{"formula": "orthorhombic MoHfO4F2", "sg": "No. 47", "xc": "PET-OMAD-S (machine-learned potential)", "volume [Å^3/atom]": 15.5}
{"formula": "rhombohedral ordered In0.8Al0.2P", "sg": "No. 160", "case": "uniaxial strain ε = +1% along [0001]", "xc": "PBEsol", "m_h* (harmonic average over directions) [m_e]": 0.169, "total energy per atom referenced to zero strain [meV/atom]": 0.853, "uniaxial stress σ (positive in tension) [GPa]": 1.139}
{"formula": "PbZnTe2", "sg": "P3m1", "xc": "LDA", "remark": "without LO-TO splitting", "top zone-centre optical mode [cm^-1]": 196}
{"formula": "Ti4S7Te", "sg": "Pm", "xc": "r²SCAN", "density of states within about 0.4 eV of the Fermi energy [states/eV per atom]": 0.337}
{"formula": "fluorite-type PtSn2", "sg": "Fm-3m", "xc": "PBEsol", "density of states within about 0.2 eV of the Fermi energy [states/eV per atom]": 0.347, "isotropic shear modulus μ (Hill approximation) [GPa]": 26.96, "VRH-averaged elastic modulus E [GPa]": 74.56, "elastic constant C11 [GPa]": 149.9, "elastic constant C12 [GPa]": 83.97, "elastic constant C44 [GPa]": 23.57}
{"formula": "rhombohedral Al2Cu3Ag3", "sg": "No. 166", "case": "-1.2% equibiaxial strain in (0001)", "xc": "MACE-MPA-0 (machine-learned potential)", "volume [Å^3/atom]": 14.6}
{"formula": "triclinic GaScGeSiO7", "sg": "No. 1", "xc": "r²SCAN+D3(BJ)-ATM", "computed E_gap [eV]": 4.65}
{"formula": "monoclinic Ge2Sc2S2Te3", "sg": "No. 8", "case": "under an applied pressure of 1.5 GPa", "xc": "r²SCAN", "volume [Å^3/atom]": 25.5}
{"formula": "orthorhombic V3TaO8", "sg": "No. 38", "case": "uniaxial strain ε = +1% along [010]", "xc": "MACE-MPA-0 (machine-learned potential)", "total energy per atom referenced to zero strain [meV/atom]": 0.488, "uniaxial stress σ (positive in tension) [GPa]": 1.204}
{"formula": "orthorhombic ordered GeS0.25Se0.75", "sg": "No. 47", "xc": "PET-MAD-S 1.6 (machine-learned potential)", "volume [Å^3/atom]": 21.8}
{"formula": "kutnahorite (MnCaC2O6)", "case": "lattice fixed to that of CaMgC2O6", "xc": "mBJ", "average electron effective mass [m_e]": 2.01}
{"formula": "cubic perovskite ZrBaO3", "case": "+1.5% equibiaxial strain in (001)", "lab value": "unstrained ZrBaO3 (cubic perovskite, Pm-3m): highest zone-centre phonon 516 cm⁻¹ (single crystal, infrared reflectivity with Kramers-Kronig analysis)", "xc": "rigid-ion Morse (force field)", "remark": "without LO-TO splitting", "top zone-centre optical mode [cm^-1]": 841}
{"formula": "Pb2ZnSSe2", "sg": "I-4m2", "xc": "PBEsol", "average electron effective mass [m_e]": 0.53}
{"formula": "TlGa2P3", "sg": "I-4m2", "case": "on the lattice of TlIn2P3", "xc": "LDA", "remark": "doubtful", "isotropic shear modulus μ (Hill approximation) [GPa]": 34.46, "VRH-averaged elastic modulus E [GPa]": 77.17, "elastic constant C11 [GPa]": 81.58, "elastic constant C12 [GPa]": 3.32, "elastic constant C13 [GPa]": 16.02, "elastic constant C33 [GPa]": 70.61}
{"formula": "InAlP2", "sg": "P3m1", "xc": "PBEsol", "total (electronic + ionic) dielectric constant": 11.8}
{"formula": "In2Ga2AlAs5", "sg": "R3m", "case": "-2% uniaxial strain along [1-100]", "xc": "PBE", "a-axis length [Å]": 4.131, "unit cell dimension c [Å]": 51.59, "calculated density [g/cm^3]": 4.969, "mean nearest-neighbor separation [Å]": 2.515, "min. As–1NN distance [Å]": 2.470, "maximum first-shell bond length around arsenic [Å]": 2.670}
{"formula": "trigonal WSSe", "sg": "No. 164", "xc": "PBE+D3(BJ)", "calculated density [g/cm^3]": 8.770, "mean nearest-neighbor separation [Å]": 2.452, "a-axis length [Å]": 3.215, "unit cell dimension c [Å]": 12.47, "⟨d⟩ from the W site to its 6 NNs [Å]": 2.471}
{"formula": "trigonal ZrHfSe3Te", "sg": "No. 156", "case": "+0.5% equibiaxial strain in (0001)", "xc": "rev-vdW-DF2", "volume [Å^3/atom]": 26.5}
{"formula": "InGa3Al4N8", "sg": "Cm", "xc": "HSE03", "computed smallest direct gap [eV]": 3.141}
{"formula": "trigonal ordered InSe0.75S0.25", "sg": "No. 156", "case": "P3m1-type order, 0% pairs of dissimilar atoms", "xc": "PBE+D3(BJ)", "ΔH_f [eV per atom]": -0.51}
{"formula": "SnPt2Se6", "sg": "P-3m1", "case": "on the lattice of SnPt2S6", "xc": "optB88-vdW", "density of states within about 0.2 eV of the Fermi energy [states/eV per atom]": 0.234}
{"formula": "orthorhombic InSbSe3", "sg": "No. 71", "xc": "PBE", "ΔH_f [eV per atom]": -0.20}
{"formula": "tetragonal CeBC", "sg": "No. 107", "xc": "PBEsol", "density of states within about 0.2 eV of the Fermi energy [states/eV per atom]": 1.048, "Fermi-surface average of v_F [10⁵ m/s]": 2.120}
{"formula": "GeSi5N8", "sg": "I-4", "case": "+1.5% biaxial strain in the (100) plane", "xc": "GFN1-xTB (tight binding)", "average electron effective mass [m_e]": 0.88}